DFT results

Sr2WTiO6 [C2/m] | HISS | computed bandgap energy: 0.0 eV
MgV2O2F8 [C2/m] | DD-RSH-CAM | computed bandgap energy: 9.4 eV
KNbO3 [Amm2] | TASK | computed bandgap energy: 3.1 eV
Bi2Sb2SeTe5 [Cm], applied [100]–[010] shear of +4.5% | r2SCAN+D3(BJ) | computed bandgap energy: 0.3 eV
zinc(II) oxide | r2SCANh | computed bandgap energy: 2.1 eV [experiment: band gap = 3.37 eV (powder, 10 K, photoluminescence)]
Mn3Ir4Ga [Pmmm] | PBEsol+DMFT | computed bandgap energy: 0.0 eV
LaCoNiGa5 [C2/c] | DFT-HSE06 | computed bandgap energy: 0.0 eV
PbMgSe2 [Amm2] | rev-vdW-DF2 | computed bandgap energy: 0.5 eV